Formula	Symmetry	System	Functional	Calculated lowest direct bandgap [eV]	observed
Sc3Ga2N5	C2/m	on the lattice of Sc3In2N5	r²SCAN	1.851	-
CdInScSe$_3$	Cmcm, No. 63	on the lattice of ScInZnSe3	PBEsol	1.220	-
Ta2O5	C2/m	at 9 GPa	B1WC	3.463	Ta2O5 (Amm2) at ambient pressure: band gap = 4.0 eV (powder, diffuse reflectance)
HfS$_2$ (hafnium disulfide)	R-3m, No. 166	at 1.5 GPa	GW (G0W0 from r2SCAN)	3.186	-
ScCdAsS	R3m, No. 160	-	sX-LDA	2.250	-
Sn$_2$CaSrO$_6$	Imm2, No. 44	on the lattice of SrPbSn2O6	TASK	3.278	-
chalcostibite copper antimony disulfide	-	-0.8% uniaxial strain along [010]	TASK	1.440	unstrained CuSbS2 (Pnma): smallest direct gap = 1.6 eV (300 K, optical absorption)
CuBS$_2$	I-42d, No. 122	-	HSE06	2.789	band gap = 3.61 eV (powder, UV-Vis diffuse reflectance)